Relaxed structures from a DFT study of Co on Nb's site in Nb2O5 (C2/c)

They can include metastable forms and reference structures, such as a clean host or a free molecule. Learned potentials proposed many of the starting structures, and made any amorphous part.

A periodic cell (CoNb19O50, charge +4, net moment 2 μB), relaxed in DD-RSH-CAM with forces of up to 0.32 eV/Å left:
70
Lattice="6.3972 -7.3394 0.0298 -7.8231 -2.4465 5.3619 -4.9713 -7.3394 -5.4214" pbc="T T T"
Nb -3.452 -11.006 -4.155
Nb -0.759 -13.462 -4.117
O -5.522 -6.927 -4.134
Co -3.941 -7.621 -3.884
O -1.797 -14.968 -3.368
O -1.705 -10.095 -3.441
O 2.359 -11.96 -3.082
O -4.162 -9.288 -2.95
O -0.941 -7.534 -2.685
O -0.772 -12.442 -2.644
O -7.142 -10 -2.645
O -3.251 -11.764 -2.113
O 3.161 -9.521 -2.077
O -3.29 -7.062 -2.068
Nb -1.318 -10.857 -1.532
Nb -7.893 -8.506 -1.462
Nb -4.128 -13.187 -1.383
O 0.485 -10.375 -1.441
O -6.067 -7.947 -1.361
Nb -1.367 -6.092 -1.359
Nb 2.21 -6.09 -1.396
O 0.37 -5.476 -1.404
O -5.981 -12.91 -1.301
Nb -4.413 -8.801 -1.121
Nb 2.262 -10.857 -0.974
O -8.805 -11.925 -0.793
O -2.417 -9.465 -0.759
O -2.583 -14.335 -0.687
O 3.914 -7.035 -0.734
O -2.452 -4.57 -0.699
O -4.992 -10.252 -0.212
O -4.89 -5.199 -0.248
O 1.459 -2.725 -0.214
O 1.441 -7.552 -0.112
O -7.878 -14.457 0.013
O -1.445 -11.9 -0.015
O -7.882 -9.505 0.027
O -1.486 -2.228 0.031
O -1.453 -7.087 0.077
O -10.312 -10.27 0.478
O -3.975 -12.581 0.597
O -3.984 -7.74 0.551
O 2.423 -5.194 0.615
O -3.986 -2.736 0.627
Nb -8.406 -5.916 1.136
Nb -8.548 -10.971 1.177
O -6.718 -6.733 1.237
O -6.758 -11.674 1.317
O -0.361 -9.217 1.338
Nb -2.143 -8.637 1.287
Nb -4.907 -6.134 1.295
Nb -2.043 -3.699 1.346
Nb 1.348 -8.368 1.445
O -0.291 -4.286 1.405
Nb -4.998 -11.143 1.485
O -10.955 -7.549 1.525
O -3.111 -5.209 1.937
O -3.187 -10.119 1.974
O -9.687 -7.428 2.04
O -5.598 -4.646 2.44
O -5.673 -9.556 2.5
O 0.7 -7.013 2.631
O -2.188 -7.596 2.722
O -8.517 -5.044 2.668
O -4.653 -7.034 3.265
O -4.656 -2.105 3.311
Nb -5.6 -3.661 3.93
Nb -2.792 -10.949 3.992
Nb -2.824 -6.127 3.973
O -7.417 -3.023 4.028
